Simulation summary

L12 LuAl3 (space group Pm-3m)
functional: SevenNet-0 (machine-learned potential)
ΔE_f: -0.4 eV per atom

Ga2BP3 (space group P3m1)
functional: PET-OMAD-S (machine-learned potential)
ΔE_f: -0.2 eV per atom

antifluorite Na₂Te, -1.6% (001) biaxial strain
functional: PET-OMat-S (machine-learned potential)
average κ_L at 300 K: 3.293 W m-1 K-1
κ_lat ⊥ c at 300 K: 3.236 W m-1 K-1
lattice thermal conductivity in the c direction at 300 K: 3.409 W m-1 K-1
isotropic average of the lattice thermal conductivity tensor at 300 K in the absence of isotopic disorder: 3.322 W m-1 K-1

rock-salt NaCl (space group Fm-3m)
functional: PET-OMat-S (machine-learned potential)
V/N: 23 Å^3/atom
lab value: volume 22.42 Å³/atom (295 K, diffraction)

CaMg2Bi2 (space group P-3m1), at 1 GPa
functional: LDA
hole effective mass (harmonic mean over directions): 0.124 m_e
lab value: CaMg2Bi2 (P-3m1) at ambient pressure: hole mass 0.46 m_e (single crystal, density-of-states mass from room-temperature Seebeck and Hall data)

intermetallic RuCu₂Al (space group Fm3̄m)
functional: r²SCAN+rVV10
density of states within about 0.2 eV of the Fermi energy: 0.603 states/eV per atom
average v_F: 3.751 10⁵ m/s

SrCa3S4 (space group Pm-3m)
functional: PBEsol
G_VRH: 39.44 GPa
Young's modulus E in the Hill approximation: 96.78 GPa
maximum phonon frequency at Γ (simulation cell): 267.9 cm-1
mixing energy relative to CaS and SrS in the Fm3̄m structure: 24.28 meV atom⁻¹
Poisson's ratio (Voigt–Reuss–Hill average): 0.227
polycrystalline longitudinal elastic wave velocity v_l: 6.144 km s⁻¹

PtS (platinum sulfide) (space group P4₂/mmc), uniaxial [001] strain of +0.5%
functional: PBEsol
C33: 328.1 GPa
C44: 29.81 GPa
strain energy: 0.259 meV atom⁻¹
stress along the uniaxial loading direction (positive for tension): 0.958 GPa
Poisson's ratio (Voigt–Reuss–Hill average): 0.393
polycrystalline longitudinal elastic wave velocity v_l: 4.344 km s⁻¹

hexagonal diamond Si (space group P63/mmc)
functional: vdW-DF-cx
total energy with respect to the diamond structure: 12.74 meV atom⁻¹

zinc-blende GaSb (space group F-43m), -1% uniaxial strain along [001]
functional: LAK
strain energy: 0.664 meV atom⁻¹
stress along the uniaxial loading direction (positive for tension): -0.749 GPa

Lu₃InP (lutetium indium phosphide) (space group Pm3̄m)
functional: PBEsol
remark: without LO-TO splitting
highest phonon wavenumber at q = 0 (without LO–TO splitting): 421 cm-1

AlB2-type TiB₂ (space group P6/mmm)
functional: r2SCAN
V/N: 9 Å^3/atom
lab value: volume 8.55 Å³/atom (diffraction)

rock salt LiCl, +3.6% (001) biaxial strain
functional: PET-OMat-S (machine-learned potential)
strain energy: 6.275 meV atom⁻¹
mean in-plane normal stress in the tension-positive convention: 1.492 GPa

marcasite-type RuAs2 (space group Pnnm)
functional: r2SCAN
V/N: 17 Å^3/atom
lab value: volume 16.61 Å³/atom (diffraction)

ZrNbC₂ (zirconium niobium carbide) (space group P3̄m1)
functional: MACE-MPA-0 (machine-learned potential)
B_0: 239 GPa

graphite (C) (space group P6₃/mmc), +0.5% (0001) biaxial strain
functional: r²SCAN+rVV10
strain energy: 1.514 meV atom⁻¹
mean in-plane normal stress in the tension-positive convention: 6.323 GPa